We ran GGA-PBEsol on Fe3RuW2 (Ama2) (+1% biaxial strain in the (010) plane) (remark: doubtful) and found that its volume is 12.7 Å³ per atom.
We ran PET-MAD-S 1.6 (machine-learned potential) on B2 HfRu (Pm-3m) and found that its volume is 17.0 Å³ per atom. In the lab, it shows a volume of 16.90 Å³/atom (diffraction).
When LuYAl2O6 (P-3m1) is calculated with SevenNet-0 (machine-learned potential), the volume is 11.7 Å³ per atom.
We ran PBE+U on BaMn4Ni3O12 (R-3) and found that its volume is 10.6 Å³ per atom.
When cubic perovskite potassium trifluoronickelate is calculated with GGA-PBE, the volume is 13.4 Å³ per atom.
When CaINNa2 (P4/mmm) (+3% uniaxial strain along [100]) is calculated with GGA-PBE, the volume is 23.8 Å³ per atom.
We ran GGA-PBE on AgFeOTe (R3m) (remark: not the ground state) and found that its volume is 19.7 Å³ per atom.
We ran GFN1-xTB (tight binding) on zinc-blende GaP (F-43m) and found that its volume is 22.5 Å³ per atom. When GaP (F-43m) is measured, the volume is 20.24 Å³/atom (diffraction).
We ran r²SCAN on Cu3Au-type Ag3Au and found that its volume is 17.3 Å³ per atom.
We ran GGA-PBE on PtCoSi (F-43m) and found that its volume is 13.9 Å³ per atom.
When KBiZr2O6 (P4/mmm) is calculated with optB88-vdW, the volume is 14.3 Å³ per atom.
We ran r²SCAN on In2PAs (P-4m2) and found that its volume is 27.1 Å³ per atom.
We ran GFN1-xTB (tight binding) on α-gallium sesquioxide (+1% uniaxial strain along [0001]) and found that its volume is 10.5 Å³ per atom. Experimentally, unstrained Ga2O3 (C2/m) has a volume of 10.44 Å³/atom (273 K, diffraction).
When Al2LaO6Y (I-42m) (-0.8% uniaxial strain along [100]) is calculated with GGA-PBEsol, the volume is 10.4 Å³ per atom.
We ran PBE+D3 on NaCl-type cadmium monosulfide and found that its volume is 20.1 Å³ per atom. Measurements on CdS (F-43m) find a volume of 24.81 Å³/atom (diffraction).
When gamma-Ge3N4 (Fd-3m) (-1% biaxial strain in the (111) plane) is calculated with LDA, the volume is 9.6 Å³ per atom.
When In8SSe6W (P3m1) (at 1 GPa) is calculated with rVV10, the volume is 28.5 Å³ per atom.
We ran AM05 on rock-salt AgF (Fm-3m) and found that its volume is 14.9 Å³ per atom. In experiments on it, the volume is 14.89 Å³/atom (diffraction).
When ordered KCl0.5Br0.5 (R-3m) (+0.75% biaxial strain in the (0001) plane) is calculated with GGA-PBE, the volume is 35.4 Å³ per atom.
We ran MACE-MPA-0+D3(BJ) (machine-learned potential) on beta-trisilicon tetranitride (+3% uniaxial strain along [11-20]) and found that its volume is 10.6 Å³ per atom. Experiment gives unstrained Si3N4 (P63/m) a volume of 10.40 Å³/atom (295 K, diffraction).
We ran PET-MAD-S 1.6 (machine-learned potential) on Al2GaN4Sc (Pm) (+4.5% biaxial strain in the (010) plane) and found that its volume is 12.4 Å³ per atom.
We ran PET-MAD-S 1.6 (machine-learned potential) on chalcopyrite AISe and found that its volume is 28.0 Å³ per atom. Experimentally, it has a volume of 27.27 Å³/atom (diffraction).
We ran GGA-PBE on B2 ScRu (Pm-3m) and found that its volume is 16.5 Å³ per atom. Experiment gives ScRu (Pm-3m) a volume of 16.43 Å³/atom (diffraction).
When Nb4Ru7Ta3 (P4mm) is calculated with PET-OMat-S (machine-learned potential), the volume is 16.2 Å³ per atom.